SevenNet-l3i5 (machine-learned potential) gives Ga4Al2N3P3 (R3) a c44 of 31.23 GPa, a νH of 0.325, an empirical-model Hv of 4.731 GPa, a speed of sound (longitudinal, polycrystalline) of 5.399 km/s, a S-wave velocity of the polycrystalline material of 2.749 km/s and a θD from elastic constants of 366.9 K.
hybrid DFT (HSE06) predicts that the (0001) facet of cobalt (Co) (#191) (8.0-Å-thick slab) has a calculated bandgap energy of 0.00 eV. In the lab, bulk Co (P63/mmc) shows a band gap of 0 eV (a metal, no gap).
DFT (PBEsol) predicts that Pd substituting for Nb in WC-type NbN (P-6m2) (1 in 18) has a density of states N(E) averaged over approximately EF ± 0.4 eV of 0.200 states/eV per atom.
DFT (r2SCAN) predicts that a (11-20) surface slab of VTiC2 (thickness: approx. 7 Å, indexing: ordered cell, substitution: Cr for outermost V) has a density of states N(E) averaged over approximately EF ± 0.2 eV of 0.343 states/eV per atom, a spin polarization P close to the Fermi level of 55.84 % and a maximum spin magnetic moment on a single atom of 2.242 μB.
DFT (PBEsol) gives GaMgAs(100) (#5) (3.7-Å-thick slab) an EA of 4.27 eV.
hybrid DFT (HSE06) predicts that the (11-20) surface of GaAlBi2 (R3m) (11.2 Å film) has a calculated bandgap energy of 0.56 eV.
DFT (LDA) predicts that a Ga atom occupying a Sn lattice site (site 1 of 2) in PtSn2HfSe8 (#156) (sublattice concentration 1/6) (remark: doubtful: it includes the strain energy of another functional's geometry) has a substitutional energy of 0.24 eV.
hybrid DFT (HSE06) gives CuY2Mg2(100) (#72) (9.5-Å-thick slab) (remark: doubtful: it includes the strain energy of another functional's geometry) a specific surface energy of 1.13 J/m2.